Calculated properties

Within HSE06@PBE, Ge2Y2Te5 (space group P-3m1) (+1.5% biaxial strain parallel to (0001)) is found to have a calculated band gap of 1.3 eV.
NaAgSe (space group P4/nmm) (+0.75% biaxial strain parallel to (001)) was studied in HSE06 hybrid DFT, where its calculated band gap equals 1.1 eV.
Within DFT (PBE), KH3F4 (space group R-3c) (uniaxial strain ∥ [1-100]: +4.5%, transverse dimensions constant) is found to have a calculated band gap of 7.2 eV.
Within DFT (PBE), Bi2O2Se (space group I4/mmm) is found to have a calculated band gap of 0.3 eV.
BeCd3Zn2S6 (space group P3m1) was studied in HSE06@PBE, where its calculated band gap equals 2.5 eV.
CrSn2 (space group Fddd) was studied in r2SCAN meta-GGA (remark: not the ground state), where its calculated band gap equals 0.0 eV.
PbSi5C6 (space group P3m1) was studied in GFN1-xTB (tight binding), where its calculated band gap equals 1.6 eV.
Within r2SCAN meta-GGA, a 2D sheet of BiSb3Te6 is found to have a calculated band gap of 0.9 eV.
W2MoReS8 (space group Pmm2) (in the unit cell of W2MoReSe8) was studied in rev-vdW-DF2, where its calculated band gap equals 0.0 eV.
Within DFT (PBEsol), PbCdTe2O6 (space group Pm) is found to have a calculated band gap of 1.7 eV.
When CuAl0.5Ga0.5O2 (alloy, R-3m) is measured, the band gap is 2.84 eV (optical absorption). Cu2AlGaO4 (space group P-3m1) was studied in r2SCAN0, where its calculated band gap equals 3.7 eV.
CO2 (space group P42/mnm) was studied in DFT (PBEsol), where its calculated band gap equals 0.6 eV.
Zn2Re2O7 (space group Fd-3m) was studied in DFT (PBEsol), where its calculated band gap equals 0.0 eV.
Within WC, Cs2LiAsBr6 (space group P4/mmm) is found to have a calculated band gap of 0.0 eV.
cubic PbTiO3 (space group Pm-3m) (started as Pm-3m) was studied in WC, where its calculated band gap equals 1.6 eV.
BaPtPb (space group P-6m2) was studied in DFT (PBEsol), where its calculated band gap equals 0.0 eV.